Simulation summary

## AlPtLi₂ [F-43m]
r²SCAN results
cell volume per atom: 13.7 A^3/atom
expt.: volume = 13.47 Å³/atom (diffraction)

## AuCu3-type In₃Sc
GGA-PBE results
cell volume per atom: 23.3 A^3/atom
expt.: volume = 22.18 Å³/atom (diffraction)

## hexagonal close-packed Lu, biaxially strained by +3% in the (0001) plane
GGA-PBE results
cell volume per atom: 30.5 A^3/atom
expt.: unstrained Lu (P63/mmc): volume = 29.50 Å³/atom (diffraction)

## MAX-phase Ti₂CGe, biaxially strained by +2% in the (0001) plane
r²SCAN results
cell volume per atom: 13.7 A^3/atom

## VNbCS [R3m]
GGA-PBE results
cell volume per atom: 12.8 A^3/atom

## α-Ta₂C, pressure: 6 GPa
PET-OMAD-S (machine-learned potential) results
cell volume per atom: 13.3 A^3/atom
expt.: Ta2C (P-3m1) at ambient pressure: volume = 13.77 Å³/atom (293 K, diffraction)

## anduoite (RuAs₂)
GGA-PBEsol results
cell volume per atom: 16.6 A^3/atom
expt.: volume = 16.61 Å³/atom (diffraction)

## TiTa2Ru3 [P4/mmm]
GGA-PBEsol results
cell volume per atom: 15.0 A^3/atom